DFT results

compound & space group & case & lab value & theory & result \\
\hline
HfSiO$_{4}$ & P2$_{1}$ & - & HfSiO4 (tetragonal, I41/amd): density = 7 g/cm³ (298 K) & DFT (PBEsol) & theoretical density 3.597 g/cc; ⟨d$_{NN}$⟩ 1.723 Å; cell length a 7.924 Å; cell length b 7.956 Å; lattice parameter c 7.926 Å; β (conventional cell) 90.40 degrees \\
CrZr$_{2}$Si$_{6}$ & C222 & - & - & DFT (PBE) & theoretical density 4.905 g/cc; ⟨d$_{NN}$⟩ 2.555 Å; cell length a 4.792 Å; cell length b 8.548 Å; lattice parameter c 6.661 Å; avg. NN distance at the Zr site (10 neighbors) 2.768 Å \\
CrNaO$_{2}$ & C2/m & at p = 4.5 GPa & - & DFT (PBE) & theoretical density 4.415 g/cc; ⟨d$_{NN}$⟩ 2.091 Å; avg. NN distance at the Cr site (4 neighbors) 2.015 Å \\
InHf$_{2}$S$_{3}$ & P$\bar{3}$m1 & - & - & DFT (PBE) & theoretical density 7.103 g/cc; ⟨d$_{NN}$⟩ 2.723 Å; cell length a 3.637 Å; lattice parameter c 11.59 Å; avg. NN distance at the Hf site (6 neighbors) 2.560 Å \\
ZrNbPb$_{2}$O$_{6}$ & P4/mmm & - & - & DFT (PBEsol) & theoretical density 8.417 g/cc; ⟨d$_{NN}$⟩ 2.198 Å; cell length a 4.091 Å; lattice parameter c 8.188 Å; avg. NN distance at the Nb site (6 neighbors) 2.028 Å \\
AuAsP$_{2}$Se$_{7}$ & C2 & - & - & DFT (PBEsol) & theoretical density 5.053 g/cc; ⟨d$_{NN}$⟩ 2.248 Å; cell length a 8.325 Å; cell length b 11.71 Å; lattice parameter c 6.260 Å; β (conventional cell) 107.3 degrees \\
RbF & P6$_{3}$/mmc & - & RbF (rock-salt, Fm-3m): density = 3.74 g/cm³ & DFT (PBE) & theoretical density 3.043 g/cc; ⟨d$_{NN}$⟩ 2.775 Å; cell length a 4.806 Å; lattice parameter c 5.699 Å; minimum distance from Rb to any other atom 2.775 Å \\
Al$_{2}$GaInS$_{6}$ & R3 & - & - & DFT (PBEsol) & theoretical density 3.891 g/cc; ⟨d$_{NN}$⟩ 2.400 Å; cell length a 6.184 Å; lattice parameter c 16.66 Å; mean first-shell distance at the S site 2.446 Å \\
AlMgNaS$_{3}$ & C2/c & - & - & r2SCAN meta-GGA & theoretical density 2.239 g/cc; ⟨d$_{NN}$⟩ 2.336 Å; cell length a 6.744 Å; cell length b 12.39 Å; lattice parameter c 6.881 Å; β (conventional cell) 118.5 degrees \\
Sn$_{5}$C$_{4}$Ge & P3m1 & - & - & rVV10 & theoretical density 6.208 g/cc; ⟨d$_{NN}$⟩ 2.275 Å; cell length a 3.708 Å; lattice parameter c 16.05 Å; mean first-shell distance at the Sn site 2.251 Å \\
ReSeS & P-3m1 & - & - & r²SCAN+D3(BJ) & theoretical density 8.555 g/cc; ⟨d$_{NN}$⟩ 2.448 Å; cell length a 3.299 Å; lattice parameter c 24.48 Å; avg. NN distance at the Re site (6 neighbors) 2.450 Å \\
HfCr$_{2}$CN$_{2}$ & P3m1 & - & - & DFT (PBE) & theoretical density 8.903 g/cc; ⟨d$_{NN}$⟩ 2.099 Å; cell length a 3.088 Å; lattice parameter c 7.282 Å; avg. NN distance at the Cr site (6 neighbors) 2.122 Å \\
Pb2FeI6 & Fm-3m & - & - & DFT-LDA & theoretical density 7.473 g/cc; ⟨d$_{NN}$⟩ 2.761 Å; cell length a 10.31 Å; avg. NN distance at the Pb site (12 neighbors) 3.644 Å \\
GeHf$_{5}$N$_{8}$ & Pm & - & - & DFT (PBE) & theoretical density 8.191 g/cc; ⟨d$_{NN}$⟩ 2.009 Å; cell length a 8.106 Å; cell length b 3.504 Å; lattice parameter c 8.596 Å; β (conventional cell) 116.6 degrees \\
BaCdOS & Cmcm & - & - & r2SCAN meta-GGA & theoretical density 5.676 g/cc; ⟨d$_{NN}$⟩ 2.443 Å; cell length a 4.138 Å; cell length b 13.33 Å; lattice parameter c 6.318 Å; avg. NN distance at the Cd site (2 neighbors) 2.194 Å \\
FeKS$_{2}$ & C2/c & - & density = 2.56 g/cm³, a = 7.092, b = 11.348, c = 5.398 Å (powder X-ray diffraction, on the paper's own axes) & DFT (PBEsol) & theoretical density 2.896 g/cc; ⟨d$_{NN}$⟩ 2.436 Å; cell length a 6.870 Å; cell length b 11.10 Å; lattice parameter c 5.168 Å; β (conventional cell) 112.2 degrees \\